Crystal & Symmetry & Case & Theory & Calculated smallest valence-to-conduction band gap at the same k-point [eV] & lab value \\
\hline
ordered In$_{0.8}$Al$_{0.2}$P & #44 & on the lattice of In4AlAs5 & hybrid DFT (HSE06) & 1.160 & In0.8Al0.2P (P63mc): band gap = 1.8 eV (nanostructure, 300 K, broad cathodoluminescence peak assigned to the shell) \\